Calculated properties

Formula & Space group & System & Theory & Theoretical VBM–CBM gap [eV] & experimental value \\
\hline
AuSnBi & Fddd & - & SG4 & 0.0 & - \\
BaZn2As2 & P-3m1 & -2% biaxial strain in the (0001) plane & TPSSh & 0.8 & unstrained BaZn2As2 (tetragonal ThCr2Si2-type (beta), I4/mmm): band gap 0.23 eV (ceramic, four-probe dc conductivity) \\
Ni & Pm-3n & - & rSCAN & 0.0 & Ni (phase not stated): band gap 0 eV (a metal, no gap) \\
Sn5STe4 & R-3m & under biaxial strain of +2% in the (10-10) plane & GAM & 0.4 & - \\
MgSn3 & P4/mmm & - & DFT-r2SCAN & 0.0 & - \\
HfPtTe4 & P2/m & using the TiPtTe4 cell parameters & HSE06+D3(BJ) & 0.0 & - \\
Fe3B & I-42m & under biaxial strain of -3.6% in the (100) plane & DFT-r2SCAN & 0.0 & - \\
MgZn3STe3 & Amm2 & +1% strain applied along the [100] axis & GW (G₀W₀@PBE) & 1.4 & - \\
CsAlSe3 & Cc & - & DFT-PBEsol & 1.7 & - \\
HfV2SSe5 & P3m1 & using the HfZr2SSe5 cell parameters & PBEsol+DMFT & 0.0 & - \\
ScAu6Zn & C2/m & atomic ordering with P4/mmm symmetry & DFT-r2SCAN & 0.0 & - \\
B2Al5As4Bi3 & R3m & - & OFR2 & 0.0 & - \\
ilmenite CdTiO3 & R-3 & - & DFT (LDA) & 2.9 & CdTiO3 (R-3): band gap 4.0 eV (film, 151.04 nm, UV-Vis transmission) \\
SrAgAl3Ga3 & P4mm & - & N12-SX & 0.0 & - \\
Sc4Mn4PbSi3 & I4mm & ferromagnetic & optB88-vdW & 0.0 & - \\
Hf2Zr2NbS10 & P3m1 & under biaxial strain of +1% in the (0001) plane & HSE06+D3(BJ) & 0.0 & - \\